DFT results

According to hybrid DFT (HSE06), AlWCN (space group P3m1) (remark: doubtful: it includes the strain energy of another functional's geometry) has an E_form of -0.19 eV atom⁻¹. At the SCAN level, Au5Ag (space group P4/mmm, tetragonal) (remark: doubtful: it includes the strain energy of another functional's geometry) shows an E_form of -0.03 eV atom⁻¹. At the rVV10 level, OsOCl2 (space group Immm) shows an E_form of -0.88 eV atom⁻¹. At the PET-OMat-S (machine-learned potential) level, Ti6Mn4FeRu (space group I4/mmm, tetragonal) shows an E_form of -0.39 eV atom⁻¹. At the PET-MAD-S 1.6 (machine-learned potential) level, Ga4AlPSb4 (space group R3m, rhombohedral) shows an E_form of -0.24 eV atom⁻¹. At the DFT (LDA) level, A15 Zr3Sn (space group Pm-3n) shows an E_form of -0.44 eV atom⁻¹. At the DFT-PBEsol level, Pb2Cd3SSe4 (space group Imm2, orthorhombic) shows an E_form of -0.49 eV atom⁻¹. At the DFT-PBEsol level, CaSn2 (space group P-3m1, trigonal) shows an E_form of -0.47 eV atom⁻¹. According to DFT-PBEsol, Li2InBS4 (space group I-4) has an E_form of -0.88 eV atom⁻¹. At the PET-OMat-S (machine-learned potential) level, BaSrSc4In2Ga2 (space group Amm2, orthorhombic) shows an E_form of -0.27 eV atom⁻¹. According to TPSS, Sr6SnSiO2 (space group Fm-3m, cubic) (remark: doubtful: it includes the strain energy of another functional's geometry) has an E_form of -1.47 eV atom⁻¹. According to PET-OMat-S (machine-learned potential), HfZr2N (space group C2, monoclinic) has an E_form of -0.99 eV atom⁻¹. According to DFT-PBEsol, MoWN (space group Pmmn) has an E_form of -0.34 eV atom⁻¹. At the DFT-PBEsol level, Ba2PtCuSb2 (space group P-6m2, hexagonal) shows an E_form of -0.82 eV atom⁻¹. At the r²SCAN+rVV10 level, BaBiO2Cl (space group Cmcm, orthorhombic) (remark: doubtful: it includes the strain energy of another functional's geometry) shows an E_form of -2.33 eV atom⁻¹. At the PET-OMat-S (machine-learned potential) level, LaAg2Au2 (space group Immm, orthorhombic) shows an E_form of -0.44 eV atom⁻¹. At the hybrid DFT (HSE06) level, HfTiB4 (space group Immm, orthorhombic) shows an E_form of -1.09 eV atom⁻¹. According to AM05, RuPd5GeSi2 (space group Amm2) (remark: doubtful: it includes the strain energy of another functional's geometry) has an E_form of -0.58 eV atom⁻¹. At the DFT (LDA) level, CaCd2ZnS4 (space group R3m) shows an E_form of -1.01 eV atom⁻¹. At the r²SCAN+D3(BJ)-ATM level, Cu5Ge (space group Cmmm) shows an E_form of 0.01 eV atom⁻¹. According to DFT-PBEsol, ZrRhCuSn (space group F-43m, cubic) has an E_form of -0.57 eV atom⁻¹. According to DFT-PBEsol, BaCaF2Br2 (space group P4mm, tetragonal) has an E_form of -3.12 eV atom⁻¹. According to hybrid DFT (HSE06), YRhTe (space group F-43m, cubic) (remark: doubtful: it includes the strain energy of another functional's geometry) has an E_form of -1.43 eV atom⁻¹. According to DFT-PBEsol, Ba2Ag5AsSe5S (space group Cm, monoclinic) has an E_form of -0.63 eV atom⁻¹. According to MACE-MPA-0 (machine-learned potential), ScInBiO2 (space group I4mm) has an E_form of -1.75 eV atom⁻¹. At the RPA@r²SCAN level, indium phosphide shows an E_form of -0.31 eV atom⁻¹. When InP (F-43m) is measured, the formation enthalpy is -75 kJ/mol (298 K, thermochemical tables). At the DFT-PBEsol level, Sr2SH2 (space group P-3m1, trigonal) shows an E_form of -1.22 eV atom⁻¹. According to rSCAN, PtAg5 (space group P4/mmm, tetragonal) (remark: doubtful: it includes the strain energy of another functional's geometry) has an E_form of -0.01 eV atom⁻¹. According to r²SCAN+SOC, Ti2MoGe2 (space group C2/m, monoclinic) has an E_form of -0.21 eV atom⁻¹. According to PET-OMat-S (machine-learned potential), MgZn2Se3 (space group I-4m2, tetragonal) has an E_form of -0.88 eV atom⁻¹. According to r²SCAN+D3(BJ), CsYLuF7 (space group Amm2, orthorhombic) has an E_form of -4.20 eV atom⁻¹. According to PBEsol+SOC, ZrTi5C6 (space group P-3m1, trigonal) (remark: doubtful: it includes the strain energy of another functional's geometry) has an E_form of -0.87 eV atom⁻¹.